DFT results

wurtzite ZnTe (space group P63mc) by DFT (PBEsol) → formation energy -0.39 eV/atom; vs measured: ZnTe (F-43m): formation enthalpy -28.1 kcal/mol (298 K)
Ba2OTe (space group R-3m) by DFT (PBE) → formation energy -1.94 eV/atom
GeSiO4 (space group Cmmm), -0.75% isotropic strain within the (001) plane by PET-OMat-S (machine-learned potential) → lowest optical phonon at the zone centre (negative if imaginary) 155.0 cm⁻¹
Ga2AlP2As (space group I-4m2) by GFN1-xTB (tight binding) (remark: without LO-TO splitting) → highest zone-center phonon frequency 371 cm-1
selenium (space group Pmma), (001) in-plane biaxial strain of +3%, no out-of-plane cell relaxation by r2SCAN+D4 → density of states within about 0.2 eV of the Fermi level 0.500 states/eV per atom, mean Fermi velocity 9.516 10⁵ m/s
alpha-calcium fluoride, +2% isotropic strain within the (001) plane by DFT (r2SCAN) → calculated band gap 7.67 eV; vs measured: unstrained CaF2 (fluorite, Fm-3m): band gap 12.0 eV
AgCuAl2 (space group P4mm), -1.5% axial strain in the [100] direction by EAM (force field) → volume 15.6 Å³/atom
Hf2ZrS4Se2, nanosheet, +3.2% uniaxial strain along the shortest lattice vector, other dimensions fixed by DFT (r2SCAN) → electron affinity 5.00 eV
PdCuIn4 (space group I422) by MACE-MPA-0 (machine-learned potential) → elastic constant C44 17.04 GPa
ZrPt3S6Se2 (space group P3m1) by PBE+D3(BJ) → density 7.402 g/cm³, mean distance to the nearest neighbour 2.460 Å, lattice constant a 3.630 Å, lattice constant c 20.18 Å, mean distance from the Zr site to its 6 nearest neighbours 2.560 Å
SnGe2SiO8 (space group Imm2), +1.5% biaxial strain in the (100) plane by rigid-ion Morse (force field) → volume 10.0 Å³/atom
BaSiN2 (space group Cmce), -1% axial strain in the [010] direction by DFT (PBE) → longest distance from N to its first shell of neighbours 1.790 Å, mean transverse strain 0.208 %
Nb5MoC3N3 (space group P3m1), +1.5% isotropic strain within the (0001) plane by DFT (r2SCAN) → lattice constant a 3.058 Å, lattice constant c 16.37 Å, density 7.999 g/cm³, mean distance to the nearest neighbour 2.200 Å, shortest distance from Nb to its first shell of neighbours 2.175 Å, longest distance from Nb to its first shell of neighbours 2.321 Å
hafnium monosilicide (space group Cmmm), initial space group Amm2 by MS2 (remark: doubtful: it includes the strain energy of another functional's geometry) → energy relative to the Cmmm structure 0.46 meV/atom
IrPt (space group Pm-3m), in the CoPt lattice by DFT (PBEsol) → density of states within about 0.2 eV of the Fermi level 1.293 states/eV per atom, mean Fermi velocity 3.971 10⁵ m/s, elastic constant C11 228.4 GPa, elastic constant C12 760.4 GPa, elastic constant C44 357.7 GPa
cubic dititanium carbide, +1.6% isotropic strain within the (110) plane by DFT (r2SCAN) → density of states within about 0.4 eV of the Fermi level 0.471 states/eV per atom
titanium (space group Fm-3m) by DFT (PBE) → density of states within about 0.2 eV of the Fermi level 1.718 states/eV per atom, mean Fermi velocity 3.392 10⁵ m/s, shear modulus (Hill average) 36.90 GPa, Young's modulus (Hill average) 99.31 GPa, elastic constant C11 132.3 GPa, elastic constant C12 94.81 GPa; vs measured: Ti (P63/mmc): shear modulus 46 GPa (ultrasonic pulse-echo); Ti (hcp, P63/mmc): Young's modulus 106 GPa
HfSiCSn (space group P3m1) by rSCAN → density of states within about 0.2 eV of the Fermi level 0.525 states/eV per atom, mean Fermi velocity 3.023 10⁵ m/s
Lu2Si2O7 (space group C2/m) by HSE06@PBE → calculated band gap 6.67 eV; vs measured: optical gap 7.15 eV (10 K, exciton peak in synchrotron VUV luminescence excitation)
NbAg5Sn2 (space group Pmm2) by LAK → calculated band gap 0.00 eV
PtCoOSe (space group R3m), +2.25% axial strain in the [1-100] direction by DFT (PBE) → mean transverse strain -0.638 %
VS2, sheet, -1.2% biaxial strain in its plane by DFT (r2SCAN) (remark: doubtful) → density of states within about 0.2 eV of the Fermi level 0.338 states/eV per atom, spin polarisation near the Fermi level -10.71 %, largest spin moment on one atom 0.727 μB
L12 Pt3Ag by DFT (PBE) → density of states within about 0.2 eV of the Fermi level 0.869 states/eV per atom
MnPd (space group C2/m), at 12 GPa by DFT (PBEsol) → longest distance from Pd to its first shell of neighbours 2.803 Å, change in volume -6.674 %
FeCo3PdNi3 (space group P-4m2), +2.4% axial strain in the [001] direction by PW91 → net magnetic moment 1.21 μB/atom
Cr2HfAlN4 (space group P2/m) by DFT (r2SCAN) → net magnetic moment 0.63 μB/atom
InLi3O2 (space group Cmce) by DFT-LDA → density of states within about 0.4 eV of the Fermi level 0.346 states/eV per atom
Ta2O5 (space group I4/mmm) by DFT (PBEsol) → volume 18.9 Å³/atom; vs measured: Ta2O5 (Pmmm): volume 12.73 Å³/atom (diffraction)
YCoGa5 (space group P4/mmm) by DFT (PBE) → formation energy -0.47 eV/atom
trimolybdenum phosphide (space group I-42m), -0.75% axial strain in the [001] direction by DFT (PBEsol) → volume 14.2 Å³/atom; vs measured: unstrained Mo3P (I-42m): volume 14.46 Å³/atom (173 K, diffraction)
cubic barium titanate, +1.5% isotropic strain within the (110) plane by DFT (PBE) → volume 13.2 Å³/atom; vs measured: unstrained BaTiO3 (Pm-3m): volume 13.61 Å³/atom (diffraction)
Mg3Cd2O5 (space group I4/mmm), (100) in-plane biaxial strain of +2.4%, no out-of-plane cell relaxation by vdW-DF-cx (remark: doubtful) → hole mass (harmonic mean over directions) 0.743 m_e